Computed values

- MnCo7 (space group Fm-3m), +1% biaxial strain in the (001) plane: DFT-PBEsol net magnetization 1.49 μ_B/atom
- orthorhombic Ti5Tl3 (space group Cmmm): DFT-PBEsol computed band gap 0.00 eV
- orthorhombic ordered W0.75Mo0.25S2 (space group Imm2), (010) plane strained biaxially by -3%, remaining dimensions unchanged: DFT (LDA) computed lowest direct band-gap energy E_dir 1.400 eV; vs experimental value: W0.75Mo0.25S2 (alloy, P63/mmc): optical gap = 1.9 eV (1 layer, reflectance contrast at room temperature)
- tetragonal TiPt7 (space group I4/mmm): PET-OMat-S (machine-learned potential) average volume per atom 15.5 A^3/atom